DFT-HSE06 predicts that a neutral S vacancy in LaSF (P63/mmc) (24-atom cell) has a calculated widest gap near the Fermi level of 2.687 eV, a calculated gap between filled and empty levels of 0.292 eV, a net spin moment of the cell of 0.000 μB and a largest spin moment on one atom of 0.000 μB. Measurements on undoped LaSF (P4/nmm) find a band gap of 2.71 eV (powder, diffuse reflectance).